Simulation summary

crystal  space group  theory  electronic mean free path ℓ (300 K, phonon scattering only) [nm]  intrinsic (phonon-limited) resistivity ρ at 300 K [μΩ-cm]  experiment
Ni₈MnY₃  No. 160  phonons alone in PBEsol, with the spins held in order, at 300 K  6.7  33.99  -
Ni  No. 225  phonons alone in PBEsol, with the spins held in order, at 300 K  70.1  1.70  resistivity = 7.5 μΩ cm (single crystal, 300 K, four-point probe)
Pd₆FeTa  No. 123  phonons alone in PBEsol, with the spins held in order, at 300 K  20.7  25.81  -
Al₈Fe₄Sc  No. 139  phonons alone in PBEsol, with the spins held in order, at 300 K  10.1  21.18  -